CdSiN₂ in R3m; PET-OMAD-S (machine-learned potential) (remark: without LO-TO splitting); highest optical phonon frequency at Γ: 1065 1/cm
GeSi₇ in Amm2, +0.5% uniaxial strain along [001]; DFT-PBEsol (remark: without LO-TO splitting); highest optical phonon frequency at Γ: 500 1/cm
LaCu₂InO₄ in C2/m, +2% biaxial strain in the (001) plane, other dimensions held; DFT-PBE (remark: without LO-TO splitting); highest optical phonon frequency at Γ: 582 1/cm
Ga₂AlAsSb₂ in Imm2; PET-OMat-S (machine-learned potential) (remark: without LO-TO splitting); highest optical phonon frequency at Γ: 312 1/cm
Al₂S₃ in R-3c, +3% biaxial strain in the (0001) plane; PET-MAD-S 1.6 (machine-learned potential) (remark: without LO-TO splitting); highest optical phonon frequency at Γ: 399 1/cm
In in P6₃/mmc; DFT-PBE (remark: without LO-TO splitting); highest optical phonon frequency at Γ: 106 1/cm
tetragonal BaTiO₃ in P4mm, at 2 GPa; rigid-ion Morse (force field) (remark: doubtful; without LO-TO splitting); highest optical phonon frequency at Γ: 654 1/cm [experiment: BaTiO3 (P4mm) at ambient pressure: highest zone-centre phonon 515 cm⁻¹ (single crystal, Raman)]
TiWAl₆ in P4/mmm; DFT-r2SCAN (remark: without LO-TO splitting); highest optical phonon frequency at Γ: 383 1/cm
AgGaO₂ in P4/mmm; PBE+D3(BJ) (remark: without LO-TO splitting); highest optical phonon frequency at Γ: 643 1/cm [experiment: AgGaO2 (3-layer polytype, R-3m): highest zone-centre phonon 674 cm⁻¹ (powder, Raman)]
SrInSn in P6₃/mmc; vdW-DF-C09 (remark: without LO-TO splitting); highest optical phonon frequency at Γ: 164 1/cm
CsI in Pm-3m, on the lattice of CsBr; PET-OMat-S (machine-learned potential) (remark: without LO-TO splitting); highest optical phonon frequency at Γ: 77 1/cm [experiment: unstrained CsI (Pm-3m): highest zone-centre phonon 63.71 cm⁻¹ (measured phonon dispersion)]
ZrS₃ in P2₁/m, +2% biaxial strain in the (001) plane, other dimensions held; MACE-MPA-0+D3(BJ) (machine-learned potential) (remark: without LO-TO splitting); highest optical phonon frequency at Γ: 490 1/cm [experiment: unstrained ZrS3 (P21/m): highest zone-centre phonon 529 cm⁻¹ (298 K, Ag mode, Raman)]
PbSc₂Te₄ in R-3m; DFT (LDA) (remark: without LO-TO splitting); highest optical phonon frequency at Γ: 244 1/cm
B₄PAsSb₂ in Pm; PET-OMat-S (machine-learned potential) (remark: without LO-TO splitting); highest optical phonon frequency at Γ: 725 1/cm
HfZrTi2Si4 in Pm; MACE-MPA-0 (machine-learned potential) (remark: without LO-TO splitting); highest optical phonon frequency at Γ: 384 1/cm
PbTiO3 in Amm2; DFT-PBE (remark: without LO-TO splitting); highest optical phonon frequency at Γ: 593 1/cm [experiment: PbTiO3 (tetragonal, P4mm): highest zone-centre phonon 794 cm⁻¹ (single crystal, A1(LO3) mode, Raman)]
Ge₅Si in P-3m1, -3% biaxial strain in the (0001) plane; PET-OMAD-S (machine-learned potential) (remark: without LO-TO splitting); highest optical phonon frequency at Γ: 406 1/cm
YInAlAs3 in I4mm; PET-OMAD-S (machine-learned potential) (remark: without LO-TO splitting); highest optical phonon frequency at Γ: 246 1/cm
Sc3AlGaN5 in Imm2, +1.5% biaxial strain in the (010) plane; DFT-PBE (remark: without LO-TO splitting); highest optical phonon frequency at Γ: 634 1/cm
Al₆PAs₅ in P3m1; GFN1-xTB (tight binding) (remark: without LO-TO splitting); highest optical phonon frequency at Γ: 420 1/cm
L12 Fe₃Ga, -0.8% uniaxial strain along [001]; PET-OMat-S (machine-learned potential) (remark: without LO-TO splitting); highest optical phonon frequency at Γ: 278 1/cm
MoCrB₈ in C2/m; PET-OMat-S (machine-learned potential) (remark: without LO-TO splitting); highest optical phonon frequency at Γ: 865 1/cm
LiAgClBr in P4/mmm, +1.2% biaxial strain in the (100) plane; MACE-MPA-0 (machine-learned potential) (remark: without LO-TO splitting); highest optical phonon frequency at Γ: 134 1/cm
BaPbZrNbO₆ in Pmm2; SevenNet-l3i5 (machine-learned potential) (remark: without LO-TO splitting); highest optical phonon frequency at Γ: 639 1/cm